Formula & Space group & Theory & Atomic volume [Å³ per atom] & measured \\
\hline
Sr4Te3 & #166 & PET-OMat-S (machine-learned potential) & 42 & - \\
InGaAlAs3 & #156 & DFT-PBEsol & 25 & - \\
CoNi3 & #166 & EAM (force field) & 11 & - \\
GdPd2Si & #62 & DFT-PBEsol & 17 & - \\
Sc8Te3Se9 & #5 & MACE-MPA-0 (machine-learned potential) & 26 & - \\
Ba2SrAu6 & P6/mmm & DFT-r2SCAN & 27 & - \\
TaTi2Mo5 & #69 & DFT-HSE06 & 16 & - \\
BeCu2GeS4 & C2 & DFT-r2SCAN & 17 & - \\
Pb2SnSTe2 & #8 & SevenNet-l3i5 (machine-learned potential) & 32 & - \\
Pt5In3 & #55 & DFT-HSE06 & 17 & - \\
Sr3Zn6Ga3PbGe2 & Fmm2 & PET-OMAD-S (machine-learned potential) & 21 & - \\
Y3PtAu2In3 & #189 & DFT-PBEsol & 22 & - \\
TiMoCo6 & #25 & PET-OMat-S (machine-learned potential) & 12 & - \\
SrBiO2Cl & #11 & MACE-MPA-0 (machine-learned potential) & 22 & - \\
cubic BZO & - & DFT-PBEsol & 15 & volume 14.73 Å³/atom (diffraction) \\
CaY2As2 & #127 & DFT-PBEsol & 24 & - \\